{"formula": "cubic MgAlBr6", "sg": "Fm-3m", "xc": "rSCAN", "remark": "doubtful: it includes the strain energy of another functional's geometry", "ΔEf [eV/atom]": -1.12}
{"formula": "tetragonal ordered ScZr0.5Ti0.5Co2", "sg": "P4/mmm", "case": "+1.2% isotropic strain within the (100) plane", "xc": "r2SCAN+rVV10", "remark": "doubtful", "atomic volume [A^3/atom]": 15.2}
{"formula": "rhombohedral SrNiAgSi", "sg": "R3m", "xc": "r²SCAN", "density [g cm⁻³]": 5.667, "average nearest-neighbor distance [Å]": 2.649, "a [Å]": 4.193, "lattice parameter c [Å]": 16.30, "⟨d⟩ from the Ag site to its 6 NNs [Å]": 2.588}
{"formula": "tetragonal Sr2HfNiO6", "sg": "P4/mmm", "case": "P4/mmm ordering, 33% unlike pairs", "xc": "r²SCAN", "remark": "doubtful", "ΔE relative to the Fm-3m configuration [meV/atom]": 57.38}
{"formula": "monoclinic C10H6O6", "sg": "C2/c", "case": "pressure: 3 GPa", "xc": "r2SCAN+D4", "atomic volume [A^3/atom]": 8.6, "experimental value": "C10H6O6 (C2/c) at ambient pressure: volume = 10.47 Å³/atom (296 K, diffraction)"}
{"formula": "rhombohedral ordered SnS0.2Te0.8", "sg": "R-3m", "case": "pressure: 6 GPa", "xc": "r²SCAN", "relative volume variation [%]": -9.871}
{"formula": "cubic CaVO3", "sg": "Pm-3m", "xc": "LDA", "remark": "doubtful", "largest local spin magnetic moment μ_spin [μ_B]": 0.169}
{"formula": "monoclinic MnFe5CoGe", "sg": "P2/m", "case": "+1% isotropic strain within the (100) plane", "xc": "r²SCAN", "distance from Mn to its farthest first-shell neighbor [Å]": 2.945, "out-of-plane strain normal to (100) [%]": -0.470}
{"formula": "α-molybdic oxide", "case": "-0.8% isotropic strain within the (100) plane", "xc": "r2SCAN+rVV10", "distance from O to its farthest first-shell neighbor [Å]": 1.931, "out-of-plane strain normal to (100) [%]": 1.143}
{"formula": "monoclinic NiAl2Se4", "sg": "C2/m", "xc": "SevenNet-l3i5 (machine-learned potential)", "remark": "not the ground state", "ΔEf [eV/atom]": -0.61}
{"formula": "trigonal Zn6SSeTe4", "sg": "P3m1", "xc": "r²SCAN", "hole effective mass mh* harmonically averaged over directions [m0]": 0.305}
{"formula": "monoclinic Pd2AlSn", "sg": "P2_1/c", "case": "[001] axis strained uniaxially by -1.6%", "xc": "BLYP", "calculated electronic band gap [eV]": 0.00}